Pb2HfTiO6 in R3m was studied in PBEsol, where its incompressibility equals 144 GPa.
BaMnO2S in P4/mmm was studied in CHGNet 0.3.0 (machine-learned potential), where its incompressibility equals 89 GPa.
Within SevenNet-l3i5 (machine-learned potential), NbMnCo3Cu3 in P-4m2 is found to have an incompressibility of 124 GPa.
Within SevenNet-0 (machine-learned potential), BaSrNb2O6 in P4/mmm is found to have an incompressibility of 169 GPa.
Within r²SCAN, LiNbO3-type LiTaO3 is found to have an incompressibility of 134 GPa. Experimentally, it has a bulk modulus of 125.9 GPa (single crystal, 298 K, constant E, Reuss value from measured single-crystal elastic constants).
Hg3SSeTe in P3m1 was studied in Stillinger-Weber (force field), where its incompressibility equals 51 GPa.
SrCaAsBr in P4/mmm was studied in PET-MAD-S 1.6 (machine-learned potential), where its incompressibility equals 40 GPa.
Within PET-OMat-S (machine-learned potential), MgTe in F-43m is found to have an incompressibility of 30 GPa.
Na2MgPbO4 in I-4m2 (at 3 GPa) was studied in PBEsol, where its incompressibility equals 106 GPa.
Within EAM (force field), Pd3AuCu4 in Pmm2 is found to have an incompressibility of 144 GPa.
Within SevenNet-l3i5 (machine-learned potential), SrAg2ZrTe4 in Cmm2 is found to have an incompressibility of 19 GPa.
Sb in Pm-3m was studied in SevenNet-l3i5 (machine-learned potential), where its incompressibility equals 53 GPa. In experiments on Sb (R-3m), the bulk modulus is 40.4 GPa (piston-cylinder compression).
Within r²SCAN, diamond-structure Pb in Fd-3m is found to have an incompressibility of 30 GPa. Measurements on Pb (Fm-3m) find a bulk modulus of 44.7 GPa.
RhCuAl2 in P4/mmm was studied in SevenNet-0 (machine-learned potential) (remark: doubtful: it relaxed to a cell whose proportions differ from the given one's by over 8%), where its incompressibility equals 164 GPa.
Within rev-vdW-DF2, HfSSe in P-3m1 (at 2 GPa) is found to have an incompressibility of 51 GPa.
Within MACE-MPA-0 (machine-learned potential), CuAl3 in P4/mmm is found to have an incompressibility of 99 GPa.
BeHg2ZnTe4 in Pmm2 was studied in SevenNet-0 (machine-learned potential), where its incompressibility equals 40 GPa.
Within MACE-MPA-0 (machine-learned potential), MgCdZnSe3 in P3m1 is found to have an incompressibility of 64 GPa.
Within MACE-MPA-0 (machine-learned potential), Ta2NbSi6 in C222 is found to have an incompressibility of 247 GPa.
Within SevenNet-l3i5 (machine-learned potential), Cd4STe3 in Pmm2 is found to have an incompressibility of 37 GPa.
Within LDA, Co in Fm-3m (remark: doubtful) is found to have an incompressibility of 270 GPa. In the lab, it shows a bulk modulus of 187 GPa (fcc).
bcc Fe in Im-3m was studied in LDA, where its incompressibility equals 259 GPa. As measured, Fe (Im-3m) has a bulk modulus of 164 GPa (alpha (bcc), powder, 298 K, X-ray diffraction in diamond anvil cell).
Au was studied in PBE, where its incompressibility equals 138 GPa. As measured, it has a bulk modulus of 167 GPa (fcc, ultrasonic).
Within PET-OMAD-S (machine-learned potential), CdBe3S2Se2 in P3m1 is found to have an incompressibility of 72 GPa.